Calculated properties

Crystal & Symmetry & System & Theory & Remark & Result & experiment \\
\hline
ordered Si₀.₅Sn₀.₅ & #166 & - & PBE+D3 & - & computed band gap 0.34 eV & - \\
MgGeN₂ & #160 & under 5 GPa pressure & PET-OMAD-S (machine-learned potential) & without LO-TO splitting & highest zone-center phonon 835 cm-1 & - \\
tetragonal HfO₂ & - & - & GW (G0W0@PBE) & - & computed smallest direct gap 6.431 eV & HfO2 (monoclinic, P21/c): smallest direct gap = 5.61 eV (powder, 300 K, diffuse reflectance) \\
Co3Ni2Si10 & C2/m & - & PBE & - & volume 12.9 Å³/atom & - \\
TiPS3 & R-3 & +2% biaxial strain in the (0001) plane, other dimensions held & PBE+D3(BJ) & - & magnetic moment 0.12 μB/atom & - \\
Mo₅Ag₂ & #69 & - & r²SCAN & - & longest distance from Ag to its first shell of neighbours 3.243 Å & - \\
Ga2InN3 & P-3m1 & on the lattice of Sc2InN3 & AM05 & doubtful & density of states within about 0.2 eV of the Fermi level 0.068 states/eV per atom & - \\
TiSiN2O & Cc & - & LDA & doubtful: it includes the strain energy of another functional's geometry & formation energy -2.11 eV/atom & - \\
Mn2SnTiO6 & R3 & - & SevenNet-l3i5 (machine-learned potential) & - & elastic constant C44 38.08 GPa; Poisson's ratio (Hill average) 0.359; longitudinal speed of sound in a polycrystal 6.492 km/s; transverse speed of sound in a polycrystal 3.045 km/s; elastic Debye temperature 447.1 K & - \\
NbWS₂Te₂ & - & 2D sheet, both in-plane lattice constants changed by +1% & rVV10 & - & computed band gap 0.00 eV & - \\
MnBi₂P₂I₂ & #166 & ε_biax = -1% in the (0001) plane & rev-vdW-DF2 & - & lattice constant a 4.007 Å; lattice constant c 41.23 Å; density 6.852 g/cm³; mean distance to the nearest neighbour 2.876 Å; shortest distance from P to its first shell of neighbours 2.669 Å; longest distance from P to its first shell of neighbours 2.829 Å & - \\
zinc-blende FeN & F-43m & -2.4% biaxial strain in the (001) plane & PBEsol & - & volume 9.1 Å³/atom & unstrained FeN (F-43m): volume = 9.99 Å³/atom (diffraction) \\
BaSrTi₂O₆ & #8 & ε_biax = -1.6% in the (010) plane & rigid-ion Morse (force field) & doubtful & volume 12.2 Å³/atom & - \\
ordered Mg₀.₅Zn₀.₅O & #115 & ε_biax = -2% in the (001) plane & LDA & without LO-TO splitting & highest zone-center phonon 564 cm-1 & - \\
wurtzite AlAs & #186 & - & PBE0 & - & computed band gap 3.05 eV & AlAs (F-43m): band gap = 2.16 eV (298 K) \\
CoWP & #62 & under biaxial strain of +1% in the (001) plane, other dimensions fixed & SevenNet-l3i5 (machine-learned potential) & - & energy relative to the unstrained cell 3.946 meV/atom; mean in-plane stress, positive in tension 5.000 GPa & - \\